Within HSE06 hybrid DFT, Cd2Pb3S3Te2 in R3m (uniaxial [1-100] strain of -1.5%) is found to have a lattice constant a of 4.203 Å, a lattice constant c of 52.01 Å, a theoretical density of 7.414 g/cm³, a mean NN distance of 2.894 Å, a minimum first-shell distance around Te of 2.993 Å and a maximum distance from Te to its first-shell neighbors of 3.227 Å. Within r2SCAN meta-GGA, MoP2 in P6/mmm is found to have a density of electronic states g(E) within roughly 0.2 eV on either side of the Fermi level of 0.596 states/eV per atom. Within PET-OMat-S (machine-learned potential), MgCdHgS3 in C2221 is found to have a shear modulus (VRH average) of 18.01 GPa, an isotropic Young's modulus in the Voigt–Reuss–Hill (VRH) scheme of 48.47 GPa, a highest zone-center phonon frequency of the computed cell of 333.2 cm-1, an E − E(Imm2 ordering) of -0.021 meV atom⁻¹, a Poisson's ratio νH in the Hill approximation of 0.346 and a longitudinal wave speed cL in a polycrystal of 4.018 km s⁻¹. Within r2SCAN+D3(BJ), ordered Ge0.4Sn0.6S1.2Se0.8 in P3m1 (remark: doubtful) is found to have a lattice constant c of 30.03 Å. pre-perovskite lead titanate was studied in MACE-MPA-0 (machine-learned potential), where its heat of formation equals -2.47 eV atom⁻¹. Measurements on PbTiO3 (P4mm) find a formation enthalpy of -1194 kJ/mol, or -2.476 eV/atom (298 K, Kubaschewski's thermochemical tables). Within HSE06 hybrid DFT, argyrodite Li6PS5Cl is found to have a heat of formation of -1.19 eV atom⁻¹. Within DFT (PBEsol), YBaSe2Cl in P4/mmm (remark: without LO-TO splitting) is found to have an ω_max(Γ) of 348 cm-1. Within DFT-LDA, VIr4Fe3 intermetallic in I4/mmm (remark: not the ground state) is found to have a magnetization M of 0.88 μB/atom.